crystal  space group  case  method  remark  highest zone-center phonon frequency [cm⁻¹]  experiment
SrB6  Pm-3m, #221  uniaxial strain ε = -1.6% along [110]  vdW-DF-C09  without LO-TO splitting  1274  -
Ge3Si5  Cmm2, #35  uniaxial strain ε = +0.8% along [010]  GFN1-xTB (tight binding)  without LO-TO splitting  435  -
BaB6  Pm-3m, #221  under biaxial strain of +3% in the (111) plane  revPBE+D3(BJ)  without LO-TO splitting  1076  -
tetrataenite (NiFe)  -  under biaxial strain of +0.5% in the (001) plane  PET-OMat-S (machine-learned potential)  without LO-TO splitting  282  -
pyrochlore Lu2Ti2O7  -  -  PBEsol  without LO-TO splitting  784  -
NiRu  P4/mmm, #123  cell parameters taken from NiCu  PET-OMat-S (machine-learned potential)  without LO-TO splitting  301  -
SiGe  Cm, #8  -  MACE-MPA-0 (machine-learned potential)  without LO-TO splitting  401  Si0.5Ge0.5 (diamond-type random alloy, Fd-3m): highest zone-centre phonon = 490 cm⁻¹ (film, 300 K, Raman scattering)
In5PAs4  I-4  +1% biaxial strain in the (001) plane  GFN1-xTB (tight binding)  without LO-TO splitting  323  -
KLaBiTaO6  P4mm, #99  -  MACE-MPA-0 (machine-learned potential)  without LO-TO splitting  699  -
HfO2  P42/nmc  -1.5% biaxial strain in the (001) plane, other dimensions held  PBEsol  without LO-TO splitting  706  unstrained HfO2 (monoclinic, P21/c): highest zone-centre phonon = 774 cm⁻¹ (highest Raman-active mode, Raman spectroscopy)
LiCaSnNbO6  F-43m, #216  -  MACE-MPA-0 (machine-learned potential)  without LO-TO splitting  857  -
Zr2CN  P4/mmm, #123  cell parameters taken from Ti2CN  PET-OMat-S (machine-learned potential)  without LO-TO splitting  711  -
KLaHf2O6  I-42m, #121  -  MACE-MPA-0 (machine-learned potential)  without LO-TO splitting  749  -
CaPbO3  I4/mcm, #140  -  MACE-MPA-0 (machine-learned potential)  without LO-TO splitting  682  -
Sc3AlN4  Pmmm, #47  -  PBEsol  without LO-TO splitting  681  -
Fe3In2  R-3m, #166  -  PET-OMat-S (machine-learned potential)  without LO-TO splitting  249  -
PbSi2N4  I-42d  -  PET-OMat-S (machine-learned potential)  without LO-TO splitting  888  -
Hf4CoIr3Sb4  P-43m, #215  -  MACE-MPA-0 (machine-learned potential)  without LO-TO splitting  224  -
MnNbO4  Cmmm, #65  -  PET-OMat-S (machine-learned potential)  not the ground state; without LO-TO splitting  735  -
NaGa4  I4/mmm, #139  under biaxial strain of -3.6% in the (001) plane  PBEsol  without LO-TO splitting  256  -
beta-InSe  -  -  PET-OMAD-S+D3(BJ) (machine-learned potential)  without LO-TO splitting  230  highest zone-centre phonon = 226.7 cm⁻¹ (single crystal, Raman)
BaLaMn2Sb4  I4mm, #107  -  SevenNet-0 (machine-learned potential)  without LO-TO splitting  155  -
C  Fd-3m, #227  under biaxial strain of +3% in the (001) plane  CHGNet 0.3.0+D3(BJ) (machine-learned potential)  without LO-TO splitting  1090  unstrained C (diamond, Fd-3m): highest zone-centre phonon = 1332 cm⁻¹ (single crystal, T2g, Raman)
InGa6ScN8  P-42m  -  GFN1-xTB (tight binding)  without LO-TO splitting  536  -